Computed values

With HSE, we obtain for tetragonal FHK2 (P4/mmm) (+2% biaxial strain in the (110) plane) a computed minimum vertical band gap of 5.245 eV.

With GGA-PBE, we obtain for Pt2TlS3 (P-3m1) a lattice constant a of 7.202 angstrom, a c-axis length of 6.243 angstrom, a ρ of 8.179 g/cc, a ⟨dNN⟩ of 2.489 angstrom, a minimum first-shell distance around S of 2.360 angstrom and a d_max from S to its first coordination shell of 2.416 angstrom.

With DFT-LDA, we obtain for monoclinic tantalum platinum sulfide TaPtS4 (P2/m) (at 2 GPa) a near-Fermi-level density of states (DOS, window half-width ≈ 0.2 eV) of 0.568 states/eV per atom.

Calculations on tetragonal ZnIn2Te4 (zinc indium telluride) (I-4) (at 6 GPa) with DFT-LDA yield a volume of 28.5 Å3/atom.

With GGA-PBEsol, we obtain for Li2MgMn3O8 (R-3m) (+1.2% uniaxial strain along [0001]) a lattice constant a of 5.695 angstrom, a c-axis length of 14.68 angstrom, a ρ of 4.000 g/cc, a ⟨dNN⟩ of 1.911 angstrom, a minimum first-shell distance around Mn of 1.891 angstrom and a d_max from Mn to its first coordination shell of 1.933 angstrom.

With DFT-LDA, we obtain for matlockite (PbFCl) (P4/nmm) (-2.25% biaxial strain in the (001) plane) a volume of 18.9 Å3/atom. In experiments on unstrained PbFCl (P4/nmm), the volume is 20.31 Å³/atom (diffraction).

With GGA-PBEsol, we obtain for trigonal indium gallium scandium nitride InGa2ScN4 (P3m1) (-0.5% uniaxial strain along [0001]) (remark: doubtful) an average ε∞ of 6.758.

Calculations on hexagonal ruthenium silicide Ru5Si3 (P63/mcm) with GGA-PBE yield a computed Eg of 0.00 eV.

Calculations on perovskite rubidium manganese trifluoride (Pm-3m) with GGA-PBE yield a net spin moment of 0.00 μB per atom.

With GGA-PBEsol, we obtain for orthorhombic Rb2CuCl4 (rubidium tetrachlorocuprate(II)) (Cmce) a computed Eg of 0.00 eV.

With PET-OMat-S (machine-learned potential), we obtain for monoclinic Ge2Si (C2/m) (at 8 GPa) a lowest optical-branch frequency at the BZ center (negative for an imaginary mode) of 78.71 cm^-1.

Calculations on cubic Al4N3P (P-43m) with GGA-PBE yield a lowest optical-branch frequency at the BZ center (negative for an imaginary mode) of 247.2 cm^-1.

With HSE, we obtain for orthorhombic GeO8Si2Ti (Immm) a computed minimum vertical band gap of 3.431 eV.

With DFT-LDA, we obtain for gray selenium (Se) (at 1.5 GPa) a volume of 22.8 Å3/atom. Experiment gives Se (P3121) at ambient pressure a volume of 26.10 Å³/atom (diffraction).

With GGA-PBE, we obtain for tetragonal CuFGeP (P4/mmm) a formation enthalpy of -0.54 eV/atom.

With GGA-PBEsol, we obtain for CaCl2 (Fm-3m) (+3% biaxial strain in the (001) plane) an E_strain of 13.49 meV atom⁻¹ and an average of the two in-plane principal stresses (tension taken as positive) of 2.830 GPa.